Simulation summary

intermetallic Pd3In (Pm-3m, no. 221), +0.8% uniaxial strain along [110]
functional: DFT-HSE06
theoretical band gap Eg: 0.0 eV

GaB3Sb2As2 (Cm, no. 8), -1% uniaxial strain along [010]
functional: DFT-r2SCAN
atomic volume: 18 Å³/atom

intermetallic Sc2Pb (P6_3/mmc, no. 194)
functional: SevenNet-l3i5 (machine-learned potential)
softest optical mode frequency at q = 0 (negative if unstable): 33.57 1/cm

CV2 (P-3m1), +3% uniaxial strain along [0001]
functional: DFT (LDA)
electronic density of states near the Fermi level (within about 0.2 eV): 0.536 states/eV per atom
strain energy per atom: 12.28 meV/atom
uniaxial stress (tension positive): 12.63 GPa

La3P2S (P-3m1, no. 164)
functional: DFT-PBEsol
resistivity ρ at 300 K: 21 μΩ·cm

scandium indium aluminum nitride ScInAlN3 (P-3m1, no. 164)
functional: MS0
remark: doubtful: it includes the strain energy of another functional's geometry
formation energy from the elements: -1.0 eV/atom

SrZn2Ge2 (P-3m1)
functional: DFT-PBEsol
ρph(300 K) in the ab plane: 29.17 μΩ·cm
c-axis electron-phonon resistivity at room temperature: 60.72 μΩ·cm
λe-ph: 0.714
electron mean free path at room temperature: 4.382 nm
experiment: SrZn2Ge2 (I4/mmm): resistivity = 53.6 μΩ cm (single crystal, in the basal plane, 295 K, four-probe)

ordered Ga0.6Al0.4As0.8Sb0.2 (Cm, no. 8)
functional: r2SCAN+D3(BJ)
remark: doubtful: it includes the strain energy of another functional's geometry
formation energy from the elements: -0.4 eV/atom